Computed values

DFT-PBEsol predicts that CuAl2 in Cmmm has a cell parameter a of 3.879 Å, a lattice parameter b of 11.65 Å, a c-axis length of 3.791 Å, a density of 4.558 g/cm^3, an average distance from each atom to its closest neighbor of 2.683 Å and a minimum interatomic distance of 2.666 Å. Experiment gives CuAl2 (θ, I4/mcm) a density of 4.36 g/cm³.
DFT-PBEsol gives a (11-20) surface slab of HfSiC2 (about 10 Å thick (on the ordered crystal's own axes)) a cell parameter a of 5.680 Å, a lattice parameter b of 5.876 Å, an average distance from each atom to its closest neighbor of 1.926 Å and a vertical height h between the lowest and highest atoms of 8.566 Å.
DFT-PBEsol predicts that Cu substituting for Mg in MgCdZnO3 in P3m1 (under -1% of biaxial strain in the (0001) plane, 1 in 4) has a cell parameter a of 3.068 Å, a c-axis length of 7.770 Å, an average bond length at the dopant site (6 nearest neighbors) of 2.135 Å and an atomic volume change ΔΩ/Ω_0 of 0.100 %.
DFT (r2SCAN) predicts that a substitutional Si impurity at the N site (Si_N) (next to 6 In) in YIn3N4 in Pm-3m (1 in 16) has a cell parameter a of 4.802 Å, an average bond length at the dopant site (6 nearest neighbors) of 2.566 Å and an atomic volume change ΔΩ/Ω_0 of 4.497 %.
DFT (r2SCAN) gives a substitutional Sn impurity at the Si site (Sn_Si) in ordered Ge0.75Si0.25 in C2/m (1 in 12) a cell parameter a of 13.21 Å, a lattice parameter b of 3.988 Å, a c-axis length of 6.893 Å, an average bond length at the dopant site (4 nearest neighbors) of 2.580 Å and an atomic volume change ΔΩ/Ω_0 of 1.285 %.
DFT (r2SCAN) predicts that rutile ZnF2 in P42/mnm has a cell parameter a of 4.707 Å, a c-axis length of 3.138 Å, a density of 4.937 g/cm^3, an average distance from each atom to its closest neighbor of 2.018 Å and a minimum interatomic distance of 2.018 Å. When ZnF2 (P42/mnm) is measured, a = 4.703, c = 3.134 Å (296 K) and the density is 4.9 g/cm³ (tetragonal).
DFT-PBE gives a substitutional Se impurity at the Te site (Se_Te) (5-fold site) in a sheet of LaTe3 (1 in 24) a cell parameter a of 4.419 Å, a vertical height h between the lowest and highest atoms of 9.554 Å, an average bond length at the dopant site (5 nearest neighbors) of 3.201 Å and a relative change in area per atom of -0.487 %.
DFT-PBE predicts that Sc3Au3Ga8 in C2/m has a cell parameter a of 12.96 Å, a lattice parameter b of 9.971 Å and a c-axis length of 4.178 Å.
DFT (r2SCAN) gives a substitutional Ge impurity at the Al site (Ge_Al) in GaAl2Sb2As in Cm (1 in 10) a cell parameter a of 7.368 Å, a lattice parameter b of 12.81 Å, a c-axis length of 4.262 Å, an average bond length at the dopant site (4 nearest neighbors) of 2.649 Å and an atomic volume change ΔΩ/Ω_0 of 0.936 %.
DFT-PBEsol gives Sb substituting for Te in wurtzite MgTe in P63mc (1 in 18) a cell parameter a of 4.548 Å, a c-axis length of 7.475 Å, an average bond length at the dopant site (4 nearest neighbors) of 2.806 Å and an atomic volume change ΔΩ/Ω_0 of 0.199 %.
DFT-PBE gives PbSnS2 in R-3m a cell parameter a of 4.192 Å, a c-axis length of 20.53 Å, a density of 6.216 g/cm^3, an average distance from each atom to its closest neighbor of 2.948 Å and a minimum interatomic distance of 2.932 Å. As measured, PbSnS2 (teallite, Pnma) has a density of 6.48 g/cm³ (from X-ray cell).
DFT-PBEsol predicts that Zn6SSe5 in P1 has a cell parameter a of 3.948 Å, a lattice parameter b of 6.483 Å and a c-axis length of 10.44 Å.
DFT-PBE gives a substitutional Sb impurity at the Nb site (Sb_Nb) in TaNbCN in R3m (1 in 7) a cell parameter a of 3.173 Å, a c-axis length of 15.65 Å, an average bond length at the dopant site (6 nearest neighbors) of 2.313 Å and an atomic volume change ΔΩ/Ω_0 of 2.199 %.
DFT (r2SCAN) predicts that a substitutional O impurity at the N site (O_N) (site 6 of 8) in ordered Ge0.5Si2.5N4 in Pm (1 in 24) has a cell parameter a of 7.661 Å, a lattice parameter b of 2.959 Å, a c-axis length of 7.674 Å, an average bond length at the dopant site (3 nearest neighbors) of 1.817 Å and an atomic volume change ΔΩ/Ω_0 of 0.723 %.
DFT-PBE predicts that Al4P2AsSb in R3m has a cell parameter a of 4.055 Å, a c-axis length of 39.90 Å, a density of 3.214 g/cm^3, an average distance from each atom to its closest neighbor of 2.442 Å and a minimum interatomic distance of 2.388 Å.
PBE+D3(BJ) predicts that a substitutional Sb impurity at the Se site (Sb_Se) (next to 3 Ga) in ordered In0.75Ga0.25Te0.5Se0.5 in P3m1 (1 in 8) has a cell parameter a of 4.141 Å, a c-axis length of 16.90 Å, an average bond length at the dopant site (3 nearest neighbors) of 2.667 Å and an atomic volume change ΔΩ/Ω_0 of 0.529 %.